Simulation summary

When a GaBAs2(11-20) slab (R3m, no. 160) (d_slab = 14.9 Å) is calculated with PET-OMat-S (machine-learned potential), the surface energy is 0.33 J/m². We ran PET-MAD-S 1.6 (machine-learned potential) on an In3P2Sb(010) slab (Imm2, no. 44) (d_slab = 19.3 Å) and found that its surface energy is 0.72 J/m². When a substitutional As impurity at the Sn site (As_Sn) (next to 2 Ge, 1 Si and 1 Sn) in Sn2Ge3Si3 (Cm, no. 8) (25% As doping) is calculated with WC, the computed highest occupied to lowest unoccupied eigenvalue gap is 0.000 eV. We ran r²SCAN+rVV10 on a substitutional Fe impurity at the Ge site (Fe_Ge) in argutite (germanium dioxide) (site fraction 1/8) and found that its total magnetic moment per cell is 2 μ_B and its largest atomic spin magnetic moment is 1.732 μ_B. When a 2D form of alpha-tin monoxide (3-layer slab) is calculated with revPBE+D3(BJ), the valence band maximum below the vacuum level is 4.14 eV. In experiments on SnO (P4/nmm), the ionisation energy is 4.65 eV (film, p-type, measured in air, photoelectron spectroscopy in air). When a substitutional Sn impurity at the Al site (Sn_Al) (site 2 of 2) in Ga5Al2PAs6 (Cm, no. 8) (site fraction 1/6) is calculated with GGA-PBEsol (remark: doubtful), the total magnetic moment per cell is 0.178 μ_B and the largest atomic spin magnetic moment is 0.022 μ_B. We ran GGA-PBE on Nb6PtAu (Pm-3, no. 200) and found that its bulk modulus B0 is 196 GPa. We ran r²SCAN on the (11-20) surface of millerite (NiS) (R3m) (4.7 Å film) and found that its work function φ is 5.25 eV. When the neutral O vacancy (V_O) (next to 2 Fe and 1 Sb) in FeSbO4 (iron antimonate) (Cmmm, no. 65) (cell size N_atoms = 24) is calculated with GGA-PBEsol (remark: doubtful), the total magnetic moment per cell is 0.000 μ_B. We ran r²SCAN on AgTlSe (Pnma, no. 62) and found that its average volume per atom is 24.8 Å³ per atom. In experiments on it, the volume is 25.11 Å³/atom (diffraction). We ran GGA-PBEsol on an α-HGaO2(010) slab (Pnma, no. 62) (d_slab = 7.4 Å) and found that its E_vac − E_CBM is 4.13 eV. We ran SevenNet-0 (machine-learned potential) on RbNa3Li4O4 (Pm, no. 6) (remark: doubtful: the cell and its end members may not have kept one structure) and found that its formation energy referenced to the Pnma phases of RbLiO and NaLiO is 34.09 meV/atom. When CdSiO3 (R32) is calculated with GGA-PBE, the average volume per atom is 10.6 Å³ per atom. When CdSiO3 (P21/c) is measured, the volume is 12.62 Å³/atom (293 K, diffraction). We ran GGA-PBEsol on CuAlTe2 (copper aluminum ditelluride) (R-3m, no. 166) and found that its DOS near EF (about ±0.2 eV) is 0.459 states/eV per atom and its Fermi velocity averaged over the Fermi surface is 5.987 10⁵ m/s. When a ScGaN2(11-20) slab (P3m1, no. 156) (d_slab = 8.4 Å) is calculated with HSE03, the computed direct gap Eg,dir is 2.613 eV. When a substitutional Au impurity at the Ag site (Au_Ag) (next to 10 Ag and 2 Al) in AgAl (P2/m, no. 10) (site fraction 1/16) is calculated with GGA-PBE, the cell length a is 5.100 Å, the lattice parameter b is 2.939 Å, the lattice parameter c is 9.239 Å, the avg. dopant–NN distance (12 neighbors) is 2.910 Å and the atomic volume change ΔΩ/Ω0 is 0.073 %. We ran HSE06 on CdHgTe2 (P-4m2, no. 115) and found that its computed VBM–CBM gap is 0.58 eV. When the neutral Ag vacancy (V_Ag) in AgCoAl (I4mm, no. 107) (27-atom cell, μi = μi(pure element)) is calculated with r²SCAN (remark: doubtful: it includes the strain energy of another functional's geometry), the defect formation energy is 1.09 eV. We ran r²SCAN+D3(BJ) on a 2D form of BiSbSeTe2 (R3m, no. 160) (1L) and found that its cleaving energy is 0.32 J/m². When FeCo3 (Pm-3m, no. 221) is calculated with LDA, the total magnetic moment per atom is 1.83 Bohr magnetons per atom. We ran LDA on a substitutional Au impurity at the Ag site (Au_Ag) in AgAl3 (C2/m, no. 12) (site fraction 1/9) (remark: doubtful) and found that its DOS near EF (about ±0.4 eV) is 0.310 states/eV per atom. When the neutral O self-interstitial (O_i) in alpha-NaFeO2-type sodium indate (+2.4% biaxial epitaxial strain on (0001) (ordered-phase indexing), 28-atom simulation cell, elemental phases as reference) is calculated with PBE+D4 (remark: doubtful: it includes the strain energy of another functional's geometry), the defect formation energy is 1.05 eV. We ran r²SCAN on the (001) surface of NiFe (C2/m) (17.0 Å film) and found that its total magnetic moment per atom is 1.79 Bohr magnetons per atom. When a WTiO4(100) slab (I-4m2, no. 119) (d_slab = 3.9 Å) is calculated with GGA-PBEsol, the surface energy is 0.92 J/m². We ran MACE-MPA-0 (machine-learned potential) on Lu2ScTaO7 (Ama2) and found that its transverse acoustic velocity vT in polycrystalline form is 3.233 km s⁻¹ and its Debye temperature ΘD from the average sound velocity is 461.3 K. When a substitutional B impurity at the N site (B_N) (site 4 of 4) in WMoN2 (P3m1, no. 156) (site fraction 1/16) is calculated with LDA, the cell length a is 2.825 Å, the lattice parameter c is 11.34 Å, the avg. dopant–NN distance (6 neighbors) is 2.164 Å and the atomic volume change ΔΩ/Ω0 is 0.646 %. When a neutral H interstitial in Si2GeSn (P3m1) (32-atom cell, from the pure elements) is calculated with r²SCAN, the defect formation energy is 1.14 eV. We ran GGA-PBEsol on B2 MnPd (Pm-3m) (remark: not the ground state; doubtful) and found that its Fermi velocity averaged over the Fermi surface is 4.960 10⁵ m/s. When the (311) surface of Au (Fm-3m) (6.2 Å film) is calculated with GGA-PBEsol, the mean nearest-neighbour (NN) spacing is 2.775 Å, the vertical distance between the film's topmost and bottommost nuclei is 4.657 Å and the shortest interatomic distance d_min is 2.767 Å. We ran GGA-PBE on the neutral N vacancy (V_N) (site 1 of 4) in Ti5Nb2N7 (C2/m, no. 12) (cell size N_atoms = 42) and found that its DOS near EF (about ±0.4 eV) is 0.438 states/eV per atom. We ran PBEsol+D3(BJ) on an orthorhombic barium hydride(001) slab (d_slab = 7.8 Å) and found that its E_vac − E_CBM is 1.06 eV. We ran MACE-MPA-0+D3(BJ) (machine-learned potential) on Sn9Se16Cl2 (R3m, no. 160) (dopants on mutually distant sites) and found that its E_int of the pair (< 0 for attraction) is 0.069 eV.